Computed values

Ac4Ge2HgLi in R-3m
functional: PET-MAD-S 1.6 (machine-learned potential)
shear modulus (VRH average): 7.60 GPa
isotropic Young's modulus in the Voigt–Reuss–Hill (VRH) scheme: 21.55 GPa
C11: 65.08 GPa
C12: 38.97 GPa
C13: 34.16 GPa
C33: 53.81 GPa

BiNaS2 in Cccm
functional: PBEsol
shear modulus (VRH average): 28.83 GPa
isotropic Young's modulus in the Voigt–Reuss–Hill (VRH) scheme: 72.06 GPa
maximum zone-centre vibrational frequency of the computational cell: 262.1 cm-1
ΔE vs. I41/amd order: -9.469 meV atom⁻¹

ZnHg5Te6 in P31m
functional: PET-OMAD-S (machine-learned potential)
shear modulus (VRH average): 13.47 GPa
isotropic Young's modulus in the Voigt–Reuss–Hill (VRH) scheme: 36.61 GPa
C11: 61.20 GPa
C12: 37.63 GPa
C13: 28.92 GPa
C33: 76.28 GPa

HgZnS2 in P3m1
functional: PBEsol
shear modulus (VRH average): 22.08 GPa
isotropic Young's modulus in the Voigt–Reuss–Hill (VRH) scheme: 59.67 GPa
C11: 91.69 GPa
C12: 50.95 GPa
C13: 49.21 GPa

AlIn3O6 in R3
functional: PBE
shear modulus (VRH average): 72.31 GPa
isotropic Young's modulus in the Voigt–Reuss–Hill (VRH) scheme: 189.0 GPa
C11: 295.8 GPa
C12: 140.3 GPa
C13: 97.89 GPa

BaMgSi in P4/nmm
functional: PET-OMAD-S (machine-learned potential)
shear modulus (VRH average): 23.23 GPa
isotropic Young's modulus in the Voigt–Reuss–Hill (VRH) scheme: 56.40 GPa
C11: 75.90 GPa
C12: 4.98 GPa
C13: 19.62 GPa
C33: 55.84 GPa

wurtzite CdSe in P6_3mc
functional: LDA
shear modulus (VRH average): 15.04 GPa
isotropic Young's modulus in the Voigt–Reuss–Hill (VRH) scheme: 41.53 GPa
C11: 79.19 GPa
C12: 51.16 GPa
C13: 43.41 GPa
experimental value: shear modulus = 15.3 GPa, Young's modulus = 42 GPa, C11 = 74.1 GPa, C12 = 46.1 GPa (wurtzite), C13 = 39.3 GPa (hexagonal, single crystal, constant electric field)

LuBiAl2O6 in Fm-3m
functional: MACE-MPA-0 (machine-learned potential)
shear modulus (VRH average): 122.5 GPa
isotropic Young's modulus in the Voigt–Reuss–Hill (VRH) scheme: 304.9 GPa
C11: 332.6 GPa
C12: 131.8 GPa
C44: 140.0 GPa

Cu3LiO2 in R-3m
functional: LDA
shear modulus (VRH average): 5.24 GPa
isotropic Young's modulus in the Voigt–Reuss–Hill (VRH) scheme: 15.48 GPa
C11: 124.5 GPa
C12: 116.9 GPa
C13: 107.6 GPa

PtCu5 in C2/m
functional: EAM (force field)
shear modulus (VRH average): 57.78 GPa
isotropic Young's modulus in the Voigt–Reuss–Hill (VRH) scheme: 153.8 GPa

AlN in F-43m
functional: LDA
shear modulus (VRH average): 128.1 GPa
isotropic Young's modulus in the Voigt–Reuss–Hill (VRH) scheme: 317.7 GPa
C11: 297.9 GPa
C12: 156.2 GPa
C44: 190.4 GPa
experimental value: AlN (P63mc): shear modulus = 128 GPa (isotropic average), Young's modulus = 300 GPa (ceramic, 95% purity, zero open porosity)

InN2Sc in P3m1
functional: PET-OMat-S (machine-learned potential)
shear modulus (VRH average): 45.17 GPa
isotropic Young's modulus in the Voigt–Reuss–Hill (VRH) scheme: 120.6 GPa
C11: 201.1 GPa
C12: 102.8 GPa
C13: 100.5 GPa
C33: 126.2 GPa

Cu7Pd in Pmm2
functional: EAM (force field)
shear modulus (VRH average): 33.92 GPa
isotropic Young's modulus in the Voigt–Reuss–Hill (VRH) scheme: 93.85 GPa

AlBSb2 in R3m
functional: PET-OMat-S (machine-learned potential)
shear modulus (VRH average): 36.68 GPa
isotropic Young's modulus in the Voigt–Reuss–Hill (VRH) scheme: 91.83 GPa
C11: 102.4 GPa
C12: 32.63 GPa
C13: 35.91 GPa
C33: 150.1 GPa

Bi2CaPb2 in P-3m1
functional: PET-OMAD-S (machine-learned potential)
shear modulus (VRH average): 5.40 GPa
isotropic Young's modulus in the Voigt–Reuss–Hill (VRH) scheme: 15.38 GPa
C11: 43.30 GPa
C12: 39.55 GPa
C13: 23.89 GPa
C33: 44.93 GPa

B3 OZn
functional: PBEsol
shear modulus (VRH average): 38.79 GPa
isotropic Young's modulus in the Voigt–Reuss–Hill (VRH) scheme: 107.0 GPa
C11: 171.9 GPa
C12: 134.4 GPa
C44: 62.79 GPa
experimental value: OZn (P63mc): Young's modulus = 124 GPa (298 K); OZn (wurtzite, P63mc): shear modulus = 44 GPa (ceramic)

GaIn3SSe3 in P3m1
functional: PET-OMat-S+D3(BJ) (machine-learned potential)
shear modulus (VRH average): 16.93 GPa
isotropic Young's modulus in the Voigt–Reuss–Hill (VRH) scheme: 43.03 GPa
C11: 75.27 GPa
C12: 27.11 GPa
C13: 13.60 GPa
C33: 40.69 GPa

C4PdPtRb4 in P-3m1
functional: PET-OMat-S (machine-learned potential)
shear modulus (VRH average): 15.49 GPa
isotropic Young's modulus in the Voigt–Reuss–Hill (VRH) scheme: 40.38 GPa
C11: 37.17 GPa
C12: 17.40 GPa
C13: 6.43 GPa
C33: 250.9 GPa

Cu2MgSnTe4 in I-4
functional: PET-MAD-S 1.6 (machine-learned potential)
shear modulus (VRH average): 16.84 GPa
isotropic Young's modulus in the Voigt–Reuss–Hill (VRH) scheme: 44.95 GPa
C11: 58.43 GPa
C12: 38.77 GPa
C13: 39.14 GPa
C33: 57.61 GPa

BaPbSn2O6 in P4/mmm
functional: MACE-MPA-0 (machine-learned potential)
shear modulus (VRH average): 79.01 GPa
isotropic Young's modulus in the Voigt–Reuss–Hill (VRH) scheme: 198.8 GPa
C11: 241.8 GPa
C12: 85.86 GPa
C13: 82.47 GPa
C33: 248.3 GPa

Hg2S3SeZn2 in P3m1
functional: Stillinger-Weber (force field)
shear modulus (VRH average): 25.31 GPa
isotropic Young's modulus in the Voigt–Reuss–Hill (VRH) scheme: 68.58 GPa
C11: 114.8 GPa
C12: 60.74 GPa
C13: 59.22 GPa
C33: 120.8 GPa

monoclinic Ba2BiO6Ta
functional: MACE-MPA-0 (machine-learned potential)
shear modulus (VRH average): 40.35 GPa
isotropic Young's modulus in the Voigt–Reuss–Hill (VRH) scheme: 109.6 GPa
polycrystalline Poisson's ratio ν (Hill average): 0.359
polycrystalline longitudinal sound velocity: 4.863 km s⁻¹
S-wave velocity of the polycrystalline material: 2.283 km s⁻¹
Debye temperature Θ_D from the average sound velocity: 301.7 K

BiK2SbTe4 in C2/m
functional: PET-OMat-S (machine-learned potential)
shear modulus (VRH average): 14.62 GPa
isotropic Young's modulus in the Voigt–Reuss–Hill (VRH) scheme: 36.64 GPa
polycrystalline Poisson's ratio ν (Hill average): 0.253
polycrystalline longitudinal sound velocity: 2.942 km s⁻¹
S-wave velocity of the polycrystalline material: 1.691 km s⁻¹
Debye temperature Θ_D from the average sound velocity: 167.3 K

AsIn2P in F-43m
functional: GFN1-xTB (tight binding)
shear modulus (VRH average): 19.05 GPa
isotropic Young's modulus in the Voigt–Reuss–Hill (VRH) scheme: 51.66 GPa
C11: 76.09 GPa
C12: 51.57 GPa
C44: 25.60 GPa